Calculated properties

r²SCAN predicts that triclinic CuWO4 [No. 2] (at 1.5 GPa) has a unit-cell edge length a of 4.652 Å, a lattice parameter b of 4.887 Å, a c lattice constant of 5.831 Å, a crystal density of 7.866 g/cm^3, a mean nearest-neighbour (NN) spacing of 1.853 Å and a minimum first-shell distance around O of 1.787 Å. As measured, CuWO4 (P-1) at ambient pressure has a density of 7.5 g/cm³ (298 K). As measured, CuWO4 (triclinic cuproscheelite, P-1) has a = 4.709, b = 5.845, c = 4.884 Å (powder x-ray diffraction, on the paper's own axes).

r2SCAN+D3(BJ) gives CH8N4O4Te [P-1] (-1% biaxial strain in the (100) plane) a longest N–X distance (X = first-shell neighbor) of 1.070 Å and a strain perpendicular to the (100) plane of 1.742 %.

HSE06+BSE gives C [No. 227] an index of refraction at 589 nm (excitons included) of 2.518. Experimentally, C (Fd-3m) has a refractive index of 2.417 (diamond, white light).

r²SCAN predicts that Na4CuCl5 [R3m] has a conduction-band effective mass of 0.51 m_0.

BLYP predicts that PbSnMgTe3 [No. 44] (remark: doubtful: it includes the strain energy of another functional's geometry) has an E_form of -0.5 eV atom⁻¹.

r²SCAN gives MgLi2TiS4 [No. 121] a shear modulus (VRH average) of 15.56 GPa, a VRH-averaged elastic modulus E of 41.55 GPa, an elastic constant C11 of 60.44 GPa, an elastic constant C12 of 39.42 GPa and an elastic constant C13 of 33.50 GPa.

MACE-MPA-0 (machine-learned potential) predicts that Cr3Au7 [No. 12] (remark: not the ground state) has an E_form of 0.1 eV atom⁻¹.

GGA-PBEsol predicts that Fe2Ni [No. 71] (+2% biaxial strain in the (010) plane) has an average volume per atom of 11 Å3/atom.

PET-OMat-S (machine-learned potential) predicts that RuCu3Al6 [No. 156] has an average volume per atom of 15 Å3/atom.

GGA-PBEsol predicts that Au2CdPbS3Te [No. 8] has a crystal density of 7.352 g/cm^3, a unit-cell edge length a of 8.605 Å, a lattice parameter b of 8.579 Å, a c lattice constant of 7.150 Å and a lattice angle β of the conventional cell of 126.7 degrees.

GGA-PBEsol gives ZrIrGa5 [No. 123] (+2% biaxial strain in the (001) plane) (remark: doubtful) an energy relative to the unstrained structure of 6.765 meV/atom.

rev-vdW-DF2 gives 6R-TaS2 [R3m] an average volume per atom of 19 Å3/atom. Experiment gives TaS2 (Fmm2) a volume of 35.06 Å³/atom (diffraction).

DFT-LDA predicts that Ga2AlN2P [No. 44] has an average volume per atom of 14 Å3/atom.

r²SCAN gives Pd6Ni2AuSn3 [No. 12] a density of states within about 0.4 eV of the Fermi energy of 0.354 states/eV per atom.

EAM (force field) predicts that Pt7Cu [No. 225] has an average volume per atom of 14 Å3/atom. In experiments on Pt7Cu (Fm-3m), the volume is 14.77 Å³/atom (diffraction).

r²SCAN gives Ba3ZnSe4 [No. 167] (-0.8% uniaxial strain along [0001]) an average volume per atom of 33 Å3/atom.

PET-MAD-S 1.6 (machine-learned potential) gives MgHf3N4 [No. 139] (+0.75% uniaxial strain along [001]) an energy relative to the unstrained structure of 0.954 meV/atom and a stress along the uniaxial loading direction (positive for tension) of 3.454 GPa.

r²SCAN predicts that ordered ZnS0.5Se0.5 [No. 160] (at 3 GPa) has a ΔV/V of -3.768 %.

AK13 gives ordered Mg0.8Zn0.2S [No. 160] (-1.5% uniaxial strain along [11-20]) a calculated band gap of 4.2 eV.

r2SCAN+rVV10 gives ReOF4 [No. 15] an E_form of -2.3 eV atom⁻¹.

PBEsol+DMFT predicts that ScTi4In5 [P4/mmm] has a max. long-lived d moment (PM state) of 0.410 Bohr magnetons, a maximum equal-time d-shell moment of 1.686 Bohr magnetons and a ratio of the quasiparticle effective mass to the band mass of 1.312.

GGA-PBEsol gives ordered RuSi1.5Ge0.5 [No. 224] (on the lattice of Co2Si3Ge) a calculated band gap of 0.0 eV.

GGA-PBEsol gives L21 TaCo2Al (+2% biaxial strain in the (110) plane, other dimensions held) a mean nearest-neighbour (NN) spacing of 2.565 Å, a minimum first-shell distance around Co of 2.564 Å and a longest Co–X distance (X = first-shell neighbor) of 2.603 Å.

r²SCAN predicts that TiMoTaC3 [P3m1] has a unit-cell edge length a of 3.105 Å, a c lattice constant of 7.593 Å, a crystal density of 9.449 g/cm^3, a mean nearest-neighbour (NN) spacing of 2.187 Å, a minimum first-shell distance around Ti of 2.164 Å and a longest Ti–X distance (X = first-shell neighbor) of 2.204 Å.